| Crystal | Space group | Theory | V/N [Å3/atom] | expt. |
|---|---|---|---|---|
| cubic SrPt₄Bi₁₂ | Im3̄, No. 204 | r2SCAN+rVV10 | 29 | - |
| rhombohedral Sc₃MgAu₄ | R3̄m, No. 166 | DFT-r2SCAN | 19 | - |
| monoclinic LiBaPb₁₁ | C2/m, No. 12 | r2SCAN+rVV10 | 31 | - |
| Sc6Pt5Ge | P2/m | DFT-r2SCAN | 18 | - |
| trigonal Bi₂SbTe₂S | P3̄m1, No. 164 | r2SCAN+rVV10 | 32 | - |
| tetragonal Zr₆PtGa | P4/mmm, No. 123 | DFT-r2SCAN | 20 | - |
| hexagonal Sc₃CuAl₃Ge₂ | P6̄2m, No. 189 | r2SCAN+rVV10 | 17 | - |
| Ti5MnCo6 | Cmmm | DFT-r2SCAN | 13 | - |
| tetragonal Ba₇ScW₈O₃₂ | I4̄, No. 82 | B3LYP | 17 | - |
| tetragonal InPaO₄ | I4₁/amd, No. 141 | r2SCAN+rVV10 | 12 | - |
| HfZrOs2 | Fm-3m | DFT-r2SCAN | 17 | - |
| 1T'-TaTe2 | C2/m | vdW-DF3-opt2 | 26 | volume 26.32 Å³/atom (diffraction) |
| ilmenite-type TlSbO3 | R-3 | r2SCAN+rVV10 | 17 | TlSbO3 (P6322): volume 17.40 Å³/atom (diffraction) |
| monoclinic Cr(BF₄)F | C2/c, No. 15 | DFT-r2SCAN | 14 | - |
| orthorhombic Zr₆ON₅ | Cmc2₁, No. 36 | DFT-r2SCAN | 12 | - |
| PrCuGa2 | Cmmm | DFT-r2SCAN | 20 | - |
| tetragonal InAlSb₂ | I4̄2d, No. 122 | r2SCAN+rVV10 | 32 | - |
| orthorhombic Y₃GaO | Cmcm, No. 63 | r2SCAN+rVV10 | 21 | - |
| Cs2MnF6 | Fm-3m | r2SCAN+U | 20 | - |
| orthorhombic Hf₈Sn₇GeO₃₂ | Fmmm, No. 69 | r2SCANh | 12 | - |
| cubic Cu₆CdGeS₈ | F4̄3m, No. 216 | DFT-HSE06 | 19 | - |
| half-Heusler NiZnSb | - | DFT-PBEsol | 17 | - |
| NbMn2Pd9 | P4/mmm | DFT-r2SCAN | 15 | - |
| Sc11VW12O48 | P2/m | r2SCAN+U | 12 | - |
| monoclinic InGaTe | P2₁/m, No. 11 | DFT-r2SCAN | 30 | - |
| Sr2Rh2Ga | C2/c | r2SCAN+rVV10 | 23 | - |
| cubic MgZn₃Te₄ | P4̄3m, No. 215 | DFT-r2SCAN | 30 | - |
| monoclinic Zr₂Ti₂Co₂Ga₅ | P2/m, No. 10 | DFT-r2SCAN | 16 | - |
| cubic Ca₈C | Fm3̄m, No. 225 | DFT-r2SCAN | 37 | - |
| Nb5Cu | P4/mmm | DFT-PBEsol | 17 | - |
| TiTa2C2 | C2/c | DFT-r2SCAN | 13 | - |
| triclinic lanthanum stannate | P1̄, No. 2 | DFT-r2SCAN | 15 | - |